Within DFT-PBE, LaBiV₂O₈ [I-4m2, No. 119] is found to have an electron band mass of 1.44 m_e.
Within DFT-r2SCAN, Li5Ag3CrO6 [P63cm] is found to have a magnetic moment of 0.13 Bohr magnetons per atom.
CaCd₃Zn₂S₆ [P3m1, No. 156] was studied in DFT (LDA), where its calculated E_g equals 1.23 eV.
Al₃BN₄ [P-43m, No. 215] (+3.6% (001) biaxial strain, out-of-plane dimension fixed) was studied in DFT-r2SCAN, where its calculated E_g equals 3.73 eV.
Within PBE+U, Ba₃LaFeO₆ [R-3c, No. 167] is found to have a largest on-site spin moment of 4.220 μ_B.
BaAgFeF6 [P-31c] was studied in PBE+U, where its magnetic moment equals 0.56 Bohr magnetons per atom.
Within PBE+U, Gd₂Cu₅Zn₂ [R-3m, No. 166] is found to have a formation energy per atom of -0.21 eV per atom.
Y₂GaN₃ [I4/mmm, No. 139] (using the Y₂InN₃ cell parameters) was studied in LDA (VWN), where its calculated E_g equals 0.62 eV.
Within DFT-PBEsol, hcp Ni [P63/mmc] (-0.8% uniaxial strain along [1-100]) (remark: without LO-TO splitting) is found to have a highest-frequency Γ mode without LO–TO splitting of 306 cm⁻¹.
IrPt₇Si₈ [Pm, No. 6] ((100)-plane biaxial strain: +3%) was studied in DFT-r2SCAN, where its atomic volume equals 15.5 A^3/atom.
Within DFT-PBEsol, CsAgO [I4/mmm] (started as I4/mmm) is found to have a unit cell dimension a of 10.14 Å, a c-axis length of 6.140 Å, a density of 5.406 g cm⁻³, a mean NN distance of 2.339 Å and a minimum distance from Ag to any other atom of 2.035 Å. In experiments on CsAgO (I4/mmm), a = 10.243, c = 6.168 Å. In experiments on CsAgO (KAgO type, I-4), the density is 5.26 g/cm³ (X-ray density).
ordered Si₀.₇₅Ge₀.₂₅O₂ [Pmmm, No. 47] (uniaxially strained by +1.5% along [100]) was studied in DFT-r2SCAN, where its electron band mass equals 0.43 m_e.
Ti₃NbSi₈ [C222, No. 21] was studied in SCAN (remark: doubtful: it includes the strain energy of another functional's geometry), where its formation energy per atom equals -0.52 eV per atom.
Within DFT-PBE, Ga3AlN4 [Pm] (-1% biaxial strain in the (001) plane) is found to have a calculated E_g^dir of 2.290 eV. Experiment gives Ga3AlN4 (alloy, P63mc) a band gap of 3.95 eV (film, 106 nm, 300 K, spectroscopic ellipsometry).
Within DFT (LDA), t-Te (uniaxially strained by -1.5% along [11-20]) (remark: without LO-TO splitting) is found to have a highest-frequency Γ mode without LO–TO splitting of 124 cm⁻¹. In the lab, unstrained Te (P3221) shows a highest zone-centre phonon of 141 cm⁻¹ (Raman at room temperature).
Within DFT-PBEsol, Sr2HfTiO6 [Amm2] is found to have a formation energy per atom of -3.37 eV per atom.
Within PET-OMat-S (machine-learned potential), PdNiSi [P-62m] is found to have an atomic volume of 12.7 A^3/atom.
AlGaAs2 [P-4m2] was studied in GW (G0W0@PBE), where its calculated E_g^dir equals 1.776 eV.
Ga₃P₂As [Cc, No. 9] ((001)-plane biaxial strain: -1%) was studied in HSE06@PBE, where its calculated E_g^dir equals 2.351 eV.
Within DFT-PBE, a sheet of PbO is found to have an EA of 2.30 eV.
PbCd5S3Se3 [Cm] (+0.75% shear strain between [100] and [010]) was studied in DFT-PBEsol, where its mean NN distance equals 2.571 Å, its shortest bond length from Pb to its first coordination sphere equals 2.736 Å and its longest center-to-vertex distance in the Pb coordination polyhedron equals 2.921 Å.
TiSi₃O₈ [P2/m, No. 10] was studied in rigid-ion Morse (force field), where its G_H equals 130.7 GPa, its isotropic Young's modulus in the Voigt–Reuss–Hill (VRH) scheme equals 340.4 GPa, its Voigt-Reuss-Hill Poisson ratio ν_VRH equals 0.302, its polycrystalline longitudinal sound velocity equals 10.64 km s⁻¹, its aggregate shear-wave velocity V_S equals 5.667 km s⁻¹ and its θ_D^el equals 911.5 K.
Ta₂NbAl₉ [C2/m, No. 12] was studied in DFT-PBEsol, where its electronic density of states near the Fermi level (within about 0.4 eV) equals 0.169 states/eV per atom.
Within DFT-r2SCAN, Mo8N5 [Cmmm] is found to have an electronic density of states near the Fermi level (within about 0.4 eV) of 0.459 states/eV per atom.